[DFT (PBE)] hexagonal ZnPt2Cs [P63/mmc, hexagonal]: average volume per atom = 28.9 Å³ per atom
[r2SCAN+rVV10] hexagonal Be3BN3 [P63, hexagonal]: total magnetic moment per atom = 0.00 μ_B/atom
[DFT (r2SCAN)] tetragonal AuIr2Rh7 [P4/mmm, tetragonal]: total magnetic moment per atom = 0.00 μ_B/atom
[r2SCAN+rVV10] tetragonal CdSrClF3 [P4/nmm, tetragonal]: formation energy with respect to competing phases = 50 meV/atom
[HSE (33% exact exchange) defect energies in mass action] CuBr with 10% CuI, doped with 10^16.5 cm⁻³ Li, grown at 190 °C with anion share 1 (remark: an upper limit): log10 of the compensating charge density in cm⁻³ = 12
[RPBE with the computational hydrogen electrode] Pt overlayer on Pd(111) (+1% applied strain): oxygen reduction reaction (ORR) overpotential = 0.556 V
[VASP (PBEsol)] zinc-doped GaSb containing 14 mol% AlSb, with a dopant concentration of 10^19.3 cm⁻³, after growth in 10^−1 bar of hydrogen at 700 °C and anion share 0.9 followed by annealing at 400 °C: log₁₀ of the hole density in cm⁻³ = 19.33, solid solubility as log10(atoms/cm³) = 20.77, dopant supersaturation = -0.763 eV
[HSE (25% exact exchange, 33% in cubic BN)] BP doped to 10^17.3 cm⁻³ with beryllium and grown at 850 °C with the anion chemical potential a fraction 0.6 of the way from the anion-poor to the anion-rich limit: acceptor level above the valence band maximum = 0.0820 eV
[DFT (r2SCAN)] rhombohedral InO3H3 [R-3, rhombohedral]: average volume per atom = 9.1 Å³ per atom
[DFT (r2SCAN)] ringwoodite (Mg2SiO4), (2 1 1) facet: specific surface energy = 1.75 J m-2
[RPBE] (0 0 1)-oriented orthorhombic Al2Ba3Si2 surface [Immm, orthorhombic]: RPBE activation energy for NH3 dissociation from the gas phase = 0.42 eV, activation barrier Ea for NH3(ads) dissociation calculated with the RPBE functional = 0.80 eV, NH3 dissociation TS energy (RPBE) = 0.42 eV, RPBE molecular adsorption energy of NH3 = -0.37 eV, final-state energy EFS for NH3 dissociation (adjacent fragments, RPBE) = -0.67 eV
[hybrid DFT (HSE06)] LiSbO3 [Fddd]: calculated smallest valence-to-conduction band separation at the same k-point = 4.73 eV
[our DFT code (PBEsol)] Si: silicon with 1 As and 1 C added, and 3 Si removed, structure 26f667: E − E_initial = -0.15 eV
[r2SCAN+rVV10] (2 1 0)-oriented cubic PaTe surface [Pm-3m, cubic]: WF = 3.57 eV
[DFT (r2SCAN)] triclinic CaVO4H [P1, triclinic]: stabilization energy due to electron self-trapping = 1.50 eV, energy of the self-trapped electron level below the conduction band edge = 3.25 eV, V-centered electron polaron level depth = 3.25 eV
[VASP (LDA)] Tl knocked out of GaAs at +1% strain: minimum recoil energy for displacement = 11.3 eV, knock-on threshold electron energy = 647 keV, formation energy of the Frenkel defect = 5.00 eV, Ω_rel (pair) = -1.50 Å³
[DFT (PBE)] trigonal Nb2YCN2 [P-3m1, trigonal]: density = 7.23 g/cm³, formation energy with respect to competing phases = 36 meV/atom, atomisation energy per atom = 7.21 eV/atom, density of states at the Fermi energy = 0.29 per eV per atom
[DFT (r2SCAN)] tetragonal Sn2Ni2Nd [I4/mmm, tetragonal]: average volume per atom = 20.2 Å³ per atom [measured: volume = 19.69 Å³/atom (diffraction)]
[DFT (PBE)] (1 1 1)-oriented cubic IrBa2 surface [Fm-3m, cubic]: WF = 2.09 eV
[r2SCAN+rVV10] trigonal Cu2PbGeS4 [P3121, trigonal]: density = 5.46 g/cm³, formation energy with respect to competing phases = 34 meV/atom, atomisation energy per atom = 3.91 eV/atom
[r2SCAN+rVV10] Sr2PCl [I41/amd]: total magnetic moment per atom = 0.00 μ_B/atom
[HSE06 trap levels in multiphonon rate equations with Poisson's equation] threefold-coordinated F adjacent to Y in 2 nm HfO2 on 1.17 nm SiO2: log10 of the threshold voltage shift in mV = -1.00
[DFT (r2SCAN)] rhombohedral Ca2NBr [R-3m, rhombohedral]: total magnetic moment per atom = 0.00 μ_B/atom
[DFT (PBE)] Ni2Be [I4/mmm]: formation energy = -0.30 eV/atom